Simulation summary

Q: What does PET-OMat-S (machine-learned potential) give for trigonal Zn2NCl (P3m1, No. 156)?
A: The volume is 18.0 Å³ per atom.

Q: What does SevenNet-l3i5 (machine-learned potential) give for orthorhombic SiGe (Pmma, No. 51) (at 1.5 GPa)?
A: The volume is 21.5 Å³ per atom.

Task: estimate the DFT-PBEsol result for cubic PbCuCoMn (F-43m, No. 216).
Answer: volume 14.2 Å³ per atom

Q: What does PET-MAD-S 1.6 (machine-learned potential) give for monoclinic Al2GaScN4 (Cm, No. 8) (-4.5% uniaxial strain along [010])?
A: The volume is 11.4 Å³ per atom.

Task: estimate the MACE-MPA-0+D3(BJ) (machine-learned potential) result for hexagonal MoWS4 (P-6m2, No. 187).
Answer: volume 17.9 Å³ per atom

Task: estimate the RPBE result for vacancy-ordered double perovskite cesium hexaiodohafnate (+1% biaxial strain in the (110) plane).
Answer: volume 57.1 Å³ per atom
Experiment gives unstrained Cs2HfI6 (Fm-3m) a volume of 43.46 Å³/atom (diffraction).

Q: What does DFT-PBE give for trigonal AlInPSb (P3m1, No. 156)?
A: The volume is 27.9 Å³ per atom.

Task: estimate the PET-OMat-S (machine-learned potential) result for tetragonal NiFe7 (P4/mmm, No. 123).
Answer: volume 11.5 Å³ per atom

Q: What does DFT-PBE give for rhombohedral magnesium silicon nitride (R3m, No. 160) (+3% biaxial strain in the (0001) plane)?
A: The volume is 11.6 Å³ per atom.

Task: estimate the MACE-MPA-0 (machine-learned potential) result for rhombohedral FeBi2ScO6 (R3, No. 146) (+1.2% uniaxial strain along [0001]).
Answer: volume 13.8 Å³ per atom

Task: estimate the SevenNet-l3i5 (machine-learned potential) result for cubic perovskite calcium hafnium oxide (Pm-3m, No. 221).
Answer: volume 13.8 Å³ per atom

Q: What does DFT-PBE give for rhombohedral TaTiCSi (R3m, No. 160) (at 1.5 GPa)?
A: The volume is 13.5 Å³ per atom.

Task: estimate the DFT-PBEsol result for cubic Ga4ZnCdO8 (F-43m, No. 216) (at 20 GPa).
Answer: volume 10.0 Å³ per atom

Q: What does DFT-PBE give for monoclinic SnGeSiN4 (Pm, No. 6) (-0.5% biaxial strain in the (100) plane)?
A: The volume is 13.0 Å³ per atom.

Task: estimate the PET-OMAD-S (machine-learned potential) result for monoclinic hafnium titanate (C2/m, No. 12) (+1.6% biaxial strain in the (001) plane).
Answer: volume 12.8 Å³ per atom

Task: estimate the DFT (LDA) result for rhombohedral tantalum(IV) telluride (R-3m, No. 166) (-3% uniaxial strain along [11-20]).
Answer: volume 25.2 Å³ per atom
As measured, unstrained TaTe2 (C2/m) has a volume of 26.32 Å³/atom (diffraction).

Q: What does PET-OMat-S (machine-learned potential) give for rhombohedral TaScBa2S6 (R-3, No. 148)?
A: The volume is 24.3 Å³ per atom.

Q: What does SevenNet-l3i5 (machine-learned potential) give for rock salt scandium(III) nitride (-2.4% uniaxial strain along [110])?
A: The volume is 11.3 Å³ per atom.
In experiments on unstrained ScN (Fm-3m), the volume is 10.94 Å³/atom (diffraction).

Q: What does DFT-PBEsol give for orthorhombic TaCuSe3 (Amm2, No. 38)?
A: The volume is 20.0 Å³ per atom.

Task: estimate the MACE-MPA-0 (machine-learned potential) result for Na4VSiF12 (R-3m).
Answer: volume 13.5 Å³ per atom

Task: estimate the DFT-PBEsol result for tetragonal PdPt2Fe6Mn (P4mm, No. 99) (+1% uniaxial strain along [001]).
Answer: volume 12.3 Å³ per atom

Task: estimate the DFT-PBEsol result for orthorhombic InCd (Pmmn, No. 59) (-4.5% biaxial strain in the (001) plane).
Answer: volume 22.9 Å³ per atom

Task: estimate the DFT-PBEsol result for cubic SnZrBa2O6 (Fm-3m, No. 225).
Answer: volume 14.3 Å³ per atom

Q: What does DFT-PBEsol give for triclinic Sn2Si7C (P1, No. 1) (-1.2% biaxial strain in the (001) plane) (remark: doubtful: it relaxed to a cell whose proportions differ from the given one's by over 8%)?
A: The volume is 19.5 Å³ per atom.

Q: What does SevenNet-l3i5 (machine-learned potential) give for Cd4Mn2Se3Te3 (Pm)?
A: The volume is 31.4 Å³ per atom.

Q: What does PET-OMat-S+D3(BJ) (machine-learned potential) give for orthorhombic perovskite barium metatitanate (-0.75% uniaxial strain along [001])?
A: The volume is 13.1 Å³ per atom.
As measured, unstrained BaTiO3 (Amm2) has a volume of 12.87 Å³/atom (diffraction).

Task: estimate the PET-OMAD-S (machine-learned potential) result for rhombohedral V2Ti5C2N5 (R3m, No. 160) (+3% biaxial strain in the (0001) plane).
Answer: volume 9.5 Å³ per atom

Q: What does DFT-PBEsol give for rhombohedral Ga5As3Sb2 (R3m, No. 160) (+1.2% biaxial strain in the (11-20) plane)?
A: The volume is 25.4 Å³ per atom.

Task: estimate the DFT-PBEsol result for Mg3Sn (P63/mmc).
Answer: volume 22.1 Å³ per atom

Task: estimate the PBE+D3(BJ) result for WMoS2Se2 (R3m).
Answer: volume 18.5 Å³ per atom

Q: What does MEAM (force field) give for tetragonal Ni3Co4Mn (P-4m2, No. 115) (+2% uniaxial strain along [001])?
A: The volume is 11.2 Å³ per atom.

Q: What does SevenNet-0 (machine-learned potential) give for tetragonal Ni3Co2Si10 (I4/mmm, No. 139) (-2.25% biaxial strain in the (001) plane)?
A: The volume is 13.1 Å³ per atom.